First-principles data

Task: estimate the GGA-PBEsol result for SiSn (space group Fm-3m).
Answer: DOS near EF (about ±0.2 eV) 0.529 states/eV per atom

Task: estimate the GGA-PBEsol result for FePt (space group R-3m).
Answer: DOS near EF (about ±0.2 eV) 0.836 states/eV per atom, Fermi velocity averaged over the Fermi surface 4.118 10⁵ m/s, spin polarization around the Fermi energy -54.90 % and largest atomic spin magnetic moment 2.936 μB
Measurements on FePt (P4/mmm) find an ordered moment of 2.8 μB (for Fe).

Task: estimate the LDA result for SnHgSeTe (space group R3m).
Answer: DOS near EF (about ±0.2 eV) 0.406 states/eV per atom and Fermi velocity averaged over the Fermi surface 7.442 10⁵ m/s

Q: What does GGA-PBE give for oP10-FeB4?
A: The DOS near EF (about ±0.2 eV) is 0.312 states/eV per atom.

Q: What does LDA give for Au (space group Fm-3m) (+1.6% biaxial strain in the (001) plane)?
A: The DOS near EF (about ±0.2 eV) is 0.283 states/eV per atom, the Fermi velocity averaged over the Fermi surface is 13.44 10⁵ m/s, the E_strained − E_unstrained is 0.874 meV/atom and the average in-plane stress (σxx + σyy)/2 (tensile > 0) is 0.638 GPa.

Task: estimate the r²SCAN result for HfZrSe4 (space group R-3m) (at 6 GPa).
Answer: DOS near EF (about ±0.2 eV) 0.274 states/eV per atom

Q: What does r²SCAN give for C1 Hf2 N1 (space group No. 123) (under biaxial strain of +2% in the (100) plane)?
A: The DOS near EF (about ±0.2 eV) is 0.218 states/eV per atom and the Fermi velocity averaged over the Fermi surface is 9.259 10⁵ m/s.

Q: What does r²SCAN give for Co1 Hf3 Hg2 Y3 (space group No. 38) (uniaxially strained by -2.4% along [010], zero transverse strain)?
A: The DOS near EF (about ±0.2 eV) is 1.174 states/eV per atom.